Calculated properties

Within GGA-PBEsol, Hf3SiO (Cmcm) (at 6 GPa) is found to have a DOS near EF (about ±0.2 eV) of 0.305 states/eV per atom.
SrTlO6I (P312) was studied in r2SCAN-L, where its formation energy per atom equals -1.21 eV/atom.
TiTa2NbO8 (C222) was studied in r²SCAN, where its formation energy per atom equals -2.93 eV/atom.
Within r²SCAN, PbSb2O6 (Pmma) is found to have a cell volume per atom of 13.6 Å3/atom. Experiment gives PbSb2O6 (P-31m) a volume of 14.49 Å³/atom (diffraction).
TiSnSSe3 (Cm) was studied in DFT-LDA, where its DOS near EF (about ±0.2 eV) equals 0.328 states/eV per atom.
Within GGA-PBEsol, V3Re4Si (Pmmm) (at the lattice parameters of V3Mn4Si) is found to have a DOS near EF (about ±0.2 eV) of 0.461 states/eV per atom.
Within DFT-LDA, La4MoSbSe2 (P2/m) is found to have a magnetic moment of 0.00 μB/atom.
LiCo2SbSe4 (I-42m) ((001) biaxial strain, ε = -1.5%) was studied in r²SCAN, where its lattice constant a equals 5.380 Å, its unit cell dimension c equals 12.16 Å, its ρ equals 5.307 g/cc, its mean NN distance equals 2.358 Å, its minimum distance from Sb to its nearest neighbors equals 2.711 Å and its longest Sb–neighbour distance in the first coordination sphere equals 2.711 Å.
C3BrN (P2_1/m) (at p = 3 GPa) was studied in DD-r2SCANH, where its theoretical band gap Eg equals 5.21 eV.
HfPb (Cmcm) was studied in HSE, where its formation energy per atom equals -0.01 eV/atom.
Pt4Ni (I4/mmm) was studied in HISS (remark: doubtful), where its spin polarisation near the Fermi level equals -52.41 %.
Zn6SSe2Te3 (Amm2) was studied in r²SCAN, where its conduction-band effective mass equals 0.14 mₑ.
Ir7Ge3Si (P-6m2) (at the lattice parameters of Pt7Ge3Si) was studied in r²SCAN, where its DOS near EF (about ±0.4 eV) equals 0.711 states/eV per atom.
eriochalcite (H4CuO2Cl2) (at p = 2.5 GPa) was studied in rev-vdW-DF2, where its cell volume per atom equals 11.1 Å3/atom. When H4CuO2Cl2 (Pmna) at ambient pressure is measured, the volume is 12.34 Å³/atom (diffraction).
orthorhombic-I hafnia (applied [001]–[010] shear of +1.5%) was studied in GGA-PBEsol, where its directionally averaged hole effective mass (harmonic mean) equals 2.111 mₑ, its energy difference ΔE with respect to the unstrained lattice equals 1.046 meV per atom and its τ equals 2.048 GPa.
C3H5As3O8 (Cmc21) was studied in rVV10, where its lowest zone-center optical phonon frequency (negative if imaginary) equals 21.85 1/cm.